DFT results

When a Li_Pd center in PtPd₃Al₃Ge (space group R3) (1 in 12) is calculated with hybrid DFT (HSE06) (remark: doubtful: it includes the strain energy of another functional's geometry), the energy of substitution is 1.5 eV.
When a PdAu(100) slab (space group Pmma) (4.7 Å film) is calculated with DFT (PBEsol), the mean density of states in a window of roughly ±0.2 eV centred on EF is 0.956 states/eV per atom.
When Zr substituting for Nb (site 1 of 2) in Hf4Nb2TiC7 (space group Imm2) (1 in 4) is calculated with MS-PBEl, the mean density of states in a window of roughly ±0.4 eV centred on EF is 0.212 states/eV per atom.
When BaSrLa2Co4O10 (space group I4/mmm) is calculated with r2SCAN+rVV10 (remark: doubtful: the run may have ended in a false, metastable or unconverged electronic or spin state), the formation energy per atom is -2.3 eV atom⁻¹.
When TaTe₂H (space group R3m) is calculated with r2SCAN+D3(BJ), the a-axis length is 3.589 angstrom and the unit-cell parameter c is 21.97 angstrom.
We ran hybrid DFT (HSE06) on Cd substituting for Ga (4-fold site) in Ca2Ga2O5 (space group Ima2) (12.5% Cd) and found that its maximum site-projected spin moment is 0.194 μB.
When a Pd_Ni[0] center in Pt₄Pd₃Ni (space group C2/m) (32-atom cell) is calculated with DFT (r2SCAN), the mean density of states in a window of roughly ±0.4 eV centred on EF is 1.246 states/eV per atom, the spin polarization near EF is -17.34 %, the total spin magnetic moment of the cell is 9.971 μB and the maximum site-projected spin moment is 1.201 μB.
When Ba₂SiSe₂S₃ (space group Cm) is calculated with r2SCAN50, the calculated electronic band gap is 4.2 eV.
When a film, in (101) orientation, of La₃Ti₂N₆ (about 8 Å thick (on the ordered crystal's own axes)) is calculated with DFT (PBEsol), the calculated electronic band gap is 0.0 eV.
We ran MACE-MPA-0 (machine-learned potential) on VCu₄Ru₄ (space group I4/mmm) and found that its formation energy per atom is 0.2 eV atom⁻¹.
We ran r2SCAN+D3(BJ) on a Cᵢ[0] center in Hf₃PtCu₂Zn₃ (space group P31m) (27-atom cell) and found that its mean density of states in a window of roughly ±0.4 eV centred on EF is 0.568 states/eV per atom.
When Se substituting for As in Sr4As2Te (space group I41/amd) (1 in 8) is calculated with DFT-LDA, the energy of substitution is -1.0 eV.
We ran PBE0@PBE on a sheet of 2H-CdI2 (space group P-3m1) (4 layers) and found that its calculated electronic band gap is 4.0 eV. In experiments on CdI2 (P-3m1), the band gap is 3.48 eV (an indirect gap, at 77 K, by optical absorption, on a single crystal).
When the (100) surface of Ga5PSb4 (space group Imm2) (6.3 Å film) is calculated with sX-LDA, the E_vac − E_CBM is 4.8 eV.
We ran PBEsol+D3(BJ) on a Mg₂CuInS₄(100) slab (space group I4̄2m) (14.0 Å film) and found that its calculated electronic band gap is 1.1 eV.
We ran BLYP on a LaScPd₂Ga₂(101̄0) slab (space group P3̄m1) (3.8 Å film) (remark: doubtful) and found that its mean density of states in a window of roughly ±0.2 eV centred on EF is 1.276 states/eV per atom.
When a Cd_Mn center in MnZn₂WO₆ (space group R3) (1 in 4) is calculated with hybrid DFT (HSE06) (remark: not the ground state), the calculated maximum gap around the Fermi energy is 2.803 eV, the calculated E_gap (HOMO-LUMO) is 2.803 eV, the total spin magnetic moment of the cell is 15 μB and the maximum site-projected spin moment is 4.344 μB.
When a BaZnGe₃(100) slab (space group I4mm) (7.1 Å film) is calculated with DFT (PBEsol), the work function φ is 3.5 eV.
When a neutral Br vacancy (site 2 of 3) in Li3LuBr6 (space group C2) (30-atom cell, from the pure elements) is calculated with DFT (PBEsol), the formation enthalpy is 4.1 eV.
When the (110) surface of TiAgCuAl (space group P4mm) (4.0 Å film) is calculated with DFT-LDA, the calculated electronic band gap is 0.0 eV.
We ran DFT (r2SCAN) on a freestanding sheet of SrPb₂O₂Cl₂ (space group C2/m) (3 layers) and found that its electron effective mass m* is 0.54 m₀.
We ran PET-OMAD-S (machine-learned potential) on a Pt₃SeTe₅(101̄0) slab (space group P31m) (6.0 Å film) and found that its surface energy per unit area is 0.9 J/m^2.
We ran DFT (r2SCAN) on Ti₂VFe (space group P4/mmm) and found that its mean density of states in a window of roughly ±0.2 eV centred on EF is 1.061 states/eV per atom, its average Fermi velocity is 3.190 10⁵ m/s, its G_VRH is 75.53 GPa, its VRH-averaged elastic modulus E is 197.2 GPa, its elastic stiffness constant C11 is 316.5 GPa and its elastic stiffness constant C12 is 93.36 GPa.
We ran DFT (r2SCAN) on a BaRh₂Sb(101̄0) slab (space group R3̄m) (3.9 Å film) and found that its surface energy per unit area is 1.1 J/m^2.